First-principles data

compound  symmetry  system  theory  remark  result  experimental value
AlBAs2  R3m, rhombohedral  (0001) biaxial strain, ε = -2.25%  DFT-PBE  -  atomic volume 18 Å^3/atom  -
defect chalcopyrite Ga2CdSe4  -  -  DFT-PBEsol  -  hole eff. mass (directional harmonic avg.) 0.273 m_0; GH 20.30 GPa; polycrystalline Young's modulus (Hill) 51.35 GPa; C11 52.80 GPa; C12 23.08 GPa  -
ordered AlP0.5Sb0.5  P-4m2, tetragonal  ε_[100] = -2%, uniaxial  PBE+D3(BJ)  -  atomic volume 24 Å^3/atom  -
AlB2-type ZrB2  P6/mmm  -  DFT-r2SCAN  -  basal-plane resistivity due to electron-phonon scattering at 300 K 4.866 μΩ-cm; phonon-limited resistivity along the c axis at 300 K 5.938 μΩ-cm; λe-ph 0.127; mean free path le of conduction electrons at 300 K 47.21 nm  resistivity 9.2 μΩ cm (hexagonal), resistivity 9.2 μΩ cm (298 K)
rock-salt LuS  Fm-3m  -  DFT-r2SCAN  -  density of states within about 0.2 eV of the Fermi energy 0.401 states/eV per atom; mean carrier speed at the Fermi energy 9.733 10⁵ m/s; GH 51.57 GPa; polycrystalline Young's modulus (Hill) 134.0 GPa; C11 280.1 GPa; C12 27.02 GPa  -
Mo2CGe  P63/mmc, hexagonal  keeping the Ti2CGe lattice  DFT-PBEsol  -  basal-plane resistivity due to electron-phonon scattering at 300 K 23.25 μΩ-cm; phonon-limited resistivity along the c axis at 300 K 40.11 μΩ-cm; λe-ph 0.739; mean free path le of conduction electrons at 300 K 3.496 nm  -
CdAs2O6  P-31m, trigonal  -  DFT-PBEsol  doubtful  c-axis lattice thermal conductivity at 300 K 5.609 W m⁻¹ K⁻¹; average κL at 300 K (isotopically pure) 10.65 W m⁻¹ K⁻¹  -
zinc blende ZnS  F-43m, cubic  -  r2SCAN+D3(BJ)  -  calculated minimum direct energy gap 2.785 eV  band gap 3.6 eV (sphalerite, at Γ)
TiSi  Fm-3m, cubic  -  DFT-PBEsol  -  atomic volume 16 Å^3/atom  -
WNb2CN2  P3m1, trigonal  -  DFT-PBEsol  -  bulk modulus B 353 GPa  -
CsCl  F-43m, cubic  -  DFT-PBEsol  -  crystallographic density Dx 2.486 g cm⁻³; average nearest-neighbor distance ⟨dNN⟩ 3.318 Å; a 7.662 Å; smallest separation between any cesium atom and another atom 3.318 Å  CsCl (CsCl structure, Pm-3m): density 3.988 g/cm³ (298 K, X-ray density, X-ray diffraction)
hexagonal close-packed Re  -  (0001) biaxial strain, ε = +1.2%  DFT-PBEsol  -  ρ(300 K) 16 μΩ-cm  unstrained Re (hcp, P63/mmc): resistivity 19.14 μΩ cm (273 K)
AlGa2N3  P3m1, trigonal  (0001) biaxial strain, ε = +2%  MACE-MPA-0+D3(BJ) (machine-learned potential)  -  total energy per atom referenced to zero strain 11.10 meV per atom; ⟨σ∥⟩ (tension positive) 7.797 GPa  -
RuCuAl2  P4/mmm  -  PET-OMat-S (machine-learned potential)  -  GH 86.49 GPa; polycrystalline Young's modulus (Hill) 218.5 GPa; C11 244.8 GPa; C12 115.1 GPa; C13 103.6 GPa; C33 250.3 GPa  -
WMo5Pt2  P-4m2  -  DFT-PBEsol  without LO-TO splitting  top zone-centre optical mode 270 cm⁻¹  -
cubic BP  -  pressurized to 5 GPa  DFT-PBEsol  -  bulk modulus B 188 GPa  BP (zinc blende, F-43m) at ambient pressure: bulk modulus 173 GPa (elastic measurements)
Li3Sb  Fm-3m  -  GW (G₀W₀@PBE)  -  calculated energy band gap 1.4 eV  band gap 1.25 eV (β)
wurtzite AlN  -  pressurized to 8 GPa  PBEsol on HSE06 bands+SOC  -  directionally averaged electron mobility at 300 K 639.7 cm2/V·s; μe,ab (300 K) 756.2 cm2/V·s; μn (∥ c, T = 300 K) 406.7 cm2/V·s; direction-averaged hole drift mobility at 300 K 63.41 cm2/V·s; basal-plane hole mobility at 300 K 27.31 cm2/V·s; 300 K hole mobility along the crystallographic c axis 135.6 cm2/V·s  AlN (P63mc) at ambient pressure: electron mobility 426 cm²/(V s), hole mobility 14 cm²/(V s) (298 K); AlN (wurtzite, P63mc) at ambient pressure: hole mobility 14 cm²/(V s) (300 K, intrinsic)
B2 ScRu  Pm-3m  +0.5% biaxial strain in the (001) plane  PET-MAD-S 1.6 (machine-learned potential)  without LO-TO splitting  top zone-centre optical mode 204 cm⁻¹  -
ordered Zn0.75Hg0.25S  P-43m, cubic  -  DFT-PBEsol  -  atomic volume 21 Å^3/atom  -
NaNCO  R3m, rhombohedral  (11-20) biaxial strain, ε = +1%  vdW-DF  -  total energy per atom referenced to zero strain 0.684 meV per atom; ⟨σ∥⟩ (tension positive) 0.720 GPa  -
Pt2Si  I4/mmm  -3% biaxial strain in the (001) plane  PET-MAD-S 1.6 (machine-learned potential)  -  atomic volume 15 Å^3/atom  unstrained Pt2Si (I4/mmm): volume 15.49 Å³/atom (diffraction)
HfTiSi  F-43m  -  DFT-r2SCAN  doubtful: the run may have ended in a false, metastable or unconverged electronic or spin state  density of states within about 0.2 eV of the Fermi energy 2.305 states/eV per atom; mean carrier speed at the Fermi energy 1.733 10⁵ m/s; maximum local spin moment 0.000 Bohr magnetons  -
Cu2AgGe  Fm-3m, cubic  -  DFT-PBEsol  -  minimum optical phonon frequency ω_min at the Γ point (imaginary modes negative) 127.0 cm⁻¹  -